Calculated properties

K2PdPt2Se4 in Fmmm; HSE06 with spin-orbit coupling; energy gap Eg from the HSE06 hybrid functional with spin–orbit interaction 1.19 eV; valence-band-edge spin splitting calculated with HSE06 0.000 meV; HSE06 Rashba coefficient αR at the VBM 0.00 eV Å; conduction-band-edge spin splitting calculated with HSE06 0.000 meV; HSE06 conduction-band-edge Rashba constant 0.00 eV Å; HSE06 VBM valley splitting 0.000 meV
α-hafnium nitride iodide; HSE06 with spin-orbit coupling; energy gap Eg from the HSE06 hybrid functional with spin–orbit interaction 2.52 eV; valence-band-edge spin splitting calculated with HSE06 0.000 meV; HSE06 Rashba coefficient αR at the VBM 0.00 eV Å; conduction-band-edge spin splitting calculated with HSE06 0.000 meV; HSE06 conduction-band-edge Rashba constant 0.00 eV Å; HSE06 VBM valley splitting 0.000 meV
doubly ordered perovskite NaLaMgWO₆ in P2₁, No. 4; HSE06 with spin-orbit coupling; energy gap Eg from the HSE06 hybrid functional with spin–orbit interaction 4.70 eV; HSE06+SOC band gap indirectness (E_dir − Eg) 0.07 eV
LiBi₃O₄I₂ in Amm2, No. 38; HSE06 with spin-orbit coupling; energy gap Eg from the HSE06 hybrid functional with spin–orbit interaction 1.94 eV; valence-band-edge spin splitting calculated with HSE06 9 meV; conduction-band-edge spin splitting calculated with HSE06 282 meV; HSE06 conduction-band-edge Rashba constant 1.92 eV Å; fraction of the CBM spin texture along a single axis (HSE06) 83 %; overall single-axis fraction of the CBM spin texture (HSE06) 59 %
Hg3W7P2S12 in P-6; HSE06 with spin-orbit coupling; energy gap Eg from the HSE06 hybrid functional with spin–orbit interaction 1.57 eV; valence-band-edge spin splitting calculated with HSE06 502 meV; conduction-band-edge spin splitting calculated with HSE06 19 meV; HSE06 VBM valley splitting 502 meV; HSE06+SOC band gap indirectness (E_dir − Eg) 0.00 eV
Ga₉Sb₇H₂Te₂ in Amm2, No. 38; HSE06 with spin-orbit coupling; energy gap Eg from the HSE06 hybrid functional with spin–orbit interaction 1.10 eV; valence-band-edge spin splitting calculated with HSE06 18 meV; HSE06 Rashba coefficient αR at the VBM 0.90 eV Å; HSE06 share of the spin texture along one axis near the VBM 100 %; overall proportion of VBM spin polarization along one axis from HSE06 100 %; conduction-band-edge spin splitting calculated with HSE06 5 meV
AgBiHgI₆ in R3, No. 146; HSE06 with spin-orbit coupling; energy gap Eg from the HSE06 hybrid functional with spin–orbit interaction 1.74 eV; valence-band-edge spin splitting calculated with HSE06 1 meV; HSE06 Rashba coefficient αR at the VBM 0.03 eV Å; conduction-band-edge spin splitting calculated with HSE06 368 meV; HSE06 VBM valley splitting 0.000 meV; HSE06+SOC band gap indirectness (E_dir − Eg) 0.14 eV
zinc-blende GaAs in F-43m; HSE06 with spin-orbit coupling; energy gap Eg from the HSE06 hybrid functional with spin–orbit interaction 1.17 eV; spin-orbit split-off energy ΔSO (HSE06) 0.364 eV; valence-band-edge spin splitting calculated with HSE06 0.000 meV; conduction-band-edge spin splitting calculated with HSE06 0.000 meV; HSE06 conduction-band-edge Rashba constant 0.00 eV Å; HSE06 VBM valley splitting 0.000 meV; vs lab value: band gap = 1.42 eV (300 K, bulk)
K₂Zn₂BiP in Pmm2, No. 25; HSE06 with spin-orbit coupling; energy gap Eg from the HSE06 hybrid functional with spin–orbit interaction 0.00 eV
Zr3Po3Cl14 in P2; HSE06 with spin-orbit coupling; energy gap Eg from the HSE06 hybrid functional with spin–orbit interaction 1.17 eV; valence-band-edge spin splitting calculated with HSE06 431 meV; HSE06 Rashba coefficient αR at the VBM 2.70 eV Å; HSE06 Rashba fraction of the VBM spin texture 15 %; HSE06 share of the spin texture along one axis near the VBM 100 %; overall proportion of VBM spin polarization along one axis from HSE06 100 %
TlBiO₂ in P2, No. 3; HSE06 with spin-orbit coupling; energy gap Eg from the HSE06 hybrid functional with spin–orbit interaction 2.13 eV; valence-band-edge spin splitting calculated with HSE06 6 meV; HSE06 Rashba coefficient αR at the VBM 0.08 eV Å; HSE06 share of the spin texture along one axis near the VBM 96 %; overall proportion of VBM spin polarization along one axis from HSE06 96 %; conduction-band-edge spin splitting calculated with HSE06 472 meV
CsAu(IO3)4 in P1; HSE06 with spin-orbit coupling; energy gap Eg from the HSE06 hybrid functional with spin–orbit interaction 3.56 eV; valence-band-edge spin splitting calculated with HSE06 28 meV; conduction-band-edge spin splitting calculated with HSE06 33 meV; HSE06 conduction-band-edge Rashba constant 0.13 eV Å; fraction of the CBM spin texture along a single axis (HSE06) 68 %; overall single-axis fraction of the CBM spin texture (HSE06) 68 %; vs lab value: CsAu(IO3)4 (C2): band gap = 2.6 eV
Bi₃Te₄I in R3m, No. 160; HSE06 with spin-orbit coupling; energy gap Eg from the HSE06 hybrid functional with spin–orbit interaction 0.00 eV
cubic antiperovskite Na₃OCl; HSE06 with spin-orbit coupling; energy gap Eg from the HSE06 hybrid functional with spin–orbit interaction 3.62 eV; spin-orbit split-off energy ΔSO (HSE06) 0.036 eV; valence-band-edge spin splitting calculated with HSE06 0.000 meV; HSE06 Rashba coefficient αR at the VBM 0.00 eV Å; conduction-band-edge spin splitting calculated with HSE06 0.000 meV; HSE06 conduction-band-edge Rashba constant 0.00 eV Å
SrCaZnBiAs in Cmc2₁, No. 36; HSE06 with spin-orbit coupling; energy gap Eg from the HSE06 hybrid functional with spin–orbit interaction 0.26 eV; valence-band-edge spin splitting calculated with HSE06 228 meV; HSE06 Rashba coefficient αR at the VBM 2.18 eV Å; HSE06 share of the spin texture along one axis near the VBM 100 %; overall proportion of VBM spin polarization along one axis from HSE06 100 %; conduction-band-edge spin splitting calculated with HSE06 74 meV
SnBrF in Aem2, No. 39; HSE06 with spin-orbit coupling; energy gap Eg from the HSE06 hybrid functional with spin–orbit interaction 3.44 eV; valence-band-edge spin splitting calculated with HSE06 82 meV; conduction-band-edge spin splitting calculated with HSE06 4 meV; HSE06 conduction-band-edge Rashba constant 0.18 eV Å; fraction of the CBM spin texture along a single axis (HSE06) 95 %; overall single-axis fraction of the CBM spin texture (HSE06) 95 %
TlGe3TeI5 in Pm; HSE06 with spin-orbit coupling; energy gap Eg from the HSE06 hybrid functional with spin–orbit interaction 1.70 eV; valence-band-edge spin splitting calculated with HSE06 15 meV; HSE06 Rashba coefficient αR at the VBM 0.21 eV Å; HSE06 share of the spin texture along one axis near the VBM 97 %; overall proportion of VBM spin polarization along one axis from HSE06 97 %; conduction-band-edge spin splitting calculated with HSE06 3 meV
TlLaO₂ in R3m, No. 160; HSE06 with spin-orbit coupling; energy gap Eg from the HSE06 hybrid functional with spin–orbit interaction 2.86 eV; valence-band-edge spin splitting calculated with HSE06 2 meV; HSE06 Rashba coefficient αR at the VBM 0.13 eV Å; HSE06 share of the spin texture along one axis near the VBM 87 %; overall proportion of VBM spin polarization along one axis from HSE06 50 %; conduction-band-edge spin splitting calculated with HSE06 2 meV
In₃Se₂Cl₅ in P3, No. 143; HSE06 with spin-orbit coupling; energy gap Eg from the HSE06 hybrid functional with spin–orbit interaction 3.11 eV; valence-band-edge spin splitting calculated with HSE06 33 meV; HSE06 Rashba coefficient αR at the VBM 0.12 eV Å; HSE06 share of the spin texture along one axis near the VBM 100 %; overall proportion of VBM spin polarization along one axis from HSE06 100 %; conduction-band-edge spin splitting calculated with HSE06 3 meV
Sb₂Te₂Se in R3m, No. 160; HSE06 with spin-orbit coupling; energy gap Eg from the HSE06 hybrid functional with spin–orbit interaction 0.20 eV; valence-band-edge spin splitting calculated with HSE06 67 meV; HSE06 Rashba coefficient αR at the VBM 0.68 eV Å; HSE06 share of the spin texture along one axis near the VBM 50 %; overall proportion of VBM spin polarization along one axis from HSE06 50 %; conduction-band-edge spin splitting calculated with HSE06 46 meV; vs lab value: Sb2Te2Se (R-3m): band gap = 0.34 eV (296 K, optical transmission)